| Formula | Symmetry | Case | Theory | Result | measured |
|---|---|---|---|---|---|
| Cs2NaInF6 | Fm-3m | - | r2SCAN | mass density 4.90 g/cm3; E_compound − E_competing phases -42 meV/atom; atomisation energy per atom 4.03 eV per atom | density 4.87 g/cm³ (K2NaCrF6 type, X-ray density) |
| CeRu2CP | Cmcm | - | r2SCAN+rVV10 | average volume per atom 15.0 A^3/atom | - |
| NdB6 | Pm-3m | (110) surface | r2SCAN | WF 3.72 eV | work function 3.16 eV (single crystal, (110) face, 295 K, photoemission) |
| FeB2O4 | P21/c | - | r2SCAN | mass density 4.11 g/cm3; E_compound − E_competing phases 61 meV/atom; atomisation energy per atom 6.20 eV per atom | - |
| Bi3AlS6 | P21/m | - | r2SCAN+rVV10 | formation energy per atom -0.57 eV per atom | - |
| strontium tin selenide (Sr4Sn2Se9) | Pbam | - | the study of doping limits (r2SCAN+rVV10, against HSE06's band edges) | n-type pinning energy below the CBM 0.082 eV; p-type Fermi-level pinning energy above the valence-band maximum 0.20 eV | - |
| Pd3PtBi4 intermetallic | Cm | (110)-oriented surface | r2SCAN | γ_surf 0.52 J/m² | - |
| wollastonite (calcium metasilicate) | P-1 | neutral V_{Si} defect | r2SCAN | net moment change per monovacancy (ΔM_vac) 0.00 μ_B | - |